Calculated properties

According to DFT (r2SCAN), silicon arsenide in I4mm has an average volume per atom of 18.5 Å³/atom.
At the CHGNet 0.3.0 (machine-learned potential) level, In4N2PAs in I-4 shows an average volume per atom of 21.5 Å³/atom.
According to rMS-RPBEl, In1 O4 Sc1 Zr2 in Cmmm has an average volume per atom of 13.5 Å³/atom.
According to WC, InAl2P3 in P3m1 (at 2 GPa) has an average volume per atom of 21.5 Å³/atom.
According to DFT (r2SCAN), InGa3As4 in Amm2 has an average volume per atom of 24.2 Å³/atom.
According to r2SCAN+D3(BJ), LiMgP in R-3m has an average volume per atom of 17.8 Å³/atom.
At the hybrid DFT (HSE06) level, Cs2InGaSe4 in C2 shows an average volume per atom of 37.6 Å³/atom.
According to PET-OMat-S+D3(BJ) (machine-learned potential), Al1 Ga2 In1 O6 in R-3 (under 5 GPa) has an average volume per atom of 10.4 Å³/atom.
According to DFT (LDA), Al1 As2 Ga5 P4 in P3m1 (-2% [11-20] uniaxial strain) has an average volume per atom of 20.5 Å³/atom.
According to PET-MAD-S 1.6 (machine-learned potential), Mo1 Ta2 W3 in Amm2 has an average volume per atom of 16.5 Å³/atom.
At the HSE06+D3(BJ) level, Pt1 S2 Se2 Ti1 in P-3m1 shows an average volume per atom of 19.4 Å³/atom.
At the DFT (r2SCAN) level, Cs1 H5 K2 Na2 in C2/m shows an average volume per atom of 21.9 Å³/atom.
At the hybrid DFT (HSE06) level, ZrCuSi2 in P4/nmm shows an average volume per atom of 15.4 Å³/atom.
According to BEEF-vdW, Au1 Ta4 in Fmmm has an average volume per atom of 18.3 Å³/atom.
According to DFT-PBEsol, copper selenophosphate in P-43m ((001) in-plane biaxial strain of -0.5%) has an average volume per atom of 20.1 Å³/atom. Measurements on unstrained Cu3PSe4 (Pmn21) find a volume of 20.45 Å³/atom (diffraction).
According to PET-OMAD-S (machine-learned potential), Hg1 S3 Se2 Zn4 in R3m has an average volume per atom of 21.5 Å³/atom.